Task: estimate the GGA-PBEsol result for InCu7O4 (space group C2/m).
Answer: bulk modulus 90 GPa

Task: estimate the PET-OMat-S (machine-learned potential) result for PtIrSi2 (space group Pm).
Answer: bulk modulus 197 GPa

Task: estimate the PET-OMat-S (machine-learned potential) result for Mo4RuCo (space group R-3m).
Answer: bulk modulus 203 GPa

Q: What does GGA-PBEsol give for Zn2SeS (space group P-4m2)?
A: The bulk modulus is 71 GPa.

Task: estimate the PBE+D3(BJ) result for ordered Hf0.5Ti0.5Te2 (space group P-3m1).
Answer: bulk modulus 36 GPa

Q: What does PBEsol+D3(BJ) give for wurtzite GaAs?
A: The bulk modulus is 71 GPa.
Experimentally, GaAs (F-43m) has a bulk modulus of 75.5 GPa.

Task: estimate the PBE+D3(BJ) result for LaTeCl (space group P63mc).
Answer: bulk modulus 43 GPa

Q: What does PET-OMat-S (machine-learned potential) give for Ag2PbSnS4 (space group C2/m)?
A: The bulk modulus is 59 GPa.

Q: What does SevenNet-0 (machine-learned potential) give for Y2ScBiO6 (space group R3)?
A: The bulk modulus is 135 GPa.

Q: What does GGA-PBE give for Ga2ScAlO6 (space group R3)?
A: The bulk modulus is 192 GPa.

Task: estimate the r²SCAN result for TaVC2 (space group P4/mmm).
Answer: bulk modulus 323 GPa

Task: estimate the GGA-PBEsol result for zinc-blende GaP (space group F-43m).
Answer: bulk modulus 85 GPa
Experiment gives it a bulk modulus of 88.7 GPa.

Task: estimate the LDA result for Ge3C (space group P3m1).
Answer: bulk modulus 103 GPa

Task: estimate the AM05 result for SnO2 (space group P3_221).
Answer: bulk modulus 13 GPa
In the lab, SnO2 (rutile, P42/mnm) shows a bulk modulus of 212.31 GPa (298 K, adiabatic, Hill average from single-crystal constants, ultrasonic pulse).

Task: estimate the SevenNet-0 (machine-learned potential) result for Nb4O5S5 (space group P-1).
Answer: bulk modulus 36 GPa

Q: What does PET-OMAD-S (machine-learned potential) give for YSc2Al3N6 (space group P3m1)?
A: The bulk modulus is 211 GPa.

Q: What does MACE-MPA-0 (machine-learned potential) give for Fe2MnPtB4 (space group Pm)?
A: The bulk modulus is 252 GPa.

Task: estimate the SevenNet-0 (machine-learned potential) result for NiZnInAs (space group P3m1).
Answer: bulk modulus 82 GPa

Q: What does WC give for ZnPbS2 (space group R-3m)?
A: The bulk modulus is 85 GPa.

Q: What does GGA-PBEsol give for YInN2 (space group P3m1)?
A: The bulk modulus is 112 GPa.

Q: What does GGA-PBE give for InGaPAs (space group P3m1)?
A: The bulk modulus is 58 GPa.

Task: estimate the MACE-MPA-0 (machine-learned potential) result for CdCu2O3 (space group I-4m2) (remark: doubtful: it relaxed to a cell whose proportions differ from the given one's by over 8%).
Answer: bulk modulus 92 GPa

Q: What does GGA-PBEsol give for Ba3PbHf2O9 (space group P4/mmm)?
A: The bulk modulus is 152 GPa.

Q: What does GGA-PBE give for bcc Fe?
A: The bulk modulus is 185 GPa.
Measurements on it find a bulk modulus of 168.3 GPa (300 K).